Sr4Al6WO16 in I-43m | a fit to the RPA's screening (on r2SCAN's bands) | inverse range of the screening: 1.32 Å⁻¹
HfTi2Ge in Cmcm | r2SCAN | formation energy: -0.56 eV per atom
Pb2Lu2O7 in Fd-3m | DD-RSH-CAM with spin-orbit coupling | computed excess of the least direct gap over the band gap by DD-RSH-CAM: 0.00 eV
Zn5Se4S in R3m | r2SCAN | computed band gap: 1.88 eV; vs lab value: ZnS0.2Se0.8 (P63mc): band gap 2.84 eV (nanostructure, UV-vis absorption edge)
BeGeN2 in Pna2_1 | Boltzmann equation in r2SCAN+U | share of the lattice thermal conductivity that is tunnelling between modes at 300 K by the Boltzmann equation in r2SCAN+U: 0.00 % | ratio of the best direction's lattice thermal conductivity to the worst's at 300 K by the Boltzmann equation in r2SCAN+U: 1.06 | lattice thermal conductivity in its worst direction at 300 K by the Boltzmann equation in r2SCAN+U: 65.23 W/(m K) | mean width of the phonons, as a share of their frequency, at 300 K by the Boltzmann equation in r2SCAN+U: 0.20 % | mean lattice thermal conductivity in r2SCAN+U at 300 K: 67.24 W/(m K)
BiMg2InN4 in Pmn2_1 | G₀W₀@r2SCAN (with r2SCAN's spin-orbit coupling added) | computed least direct gap by G0W0 with spin-orbit coupling: 1.44 eV | computed excess of the least direct gap over the band gap by G0W0 with spin-orbit coupling: 0.00 eV
D0a MoNi3 | PBEsol | shear modulus: 102 GPa | Young's modulus: 270 GPa
KNaTiO3 in C2/c | r2SCAN+rVV10 | magnetic moment: 0.00 μB per atom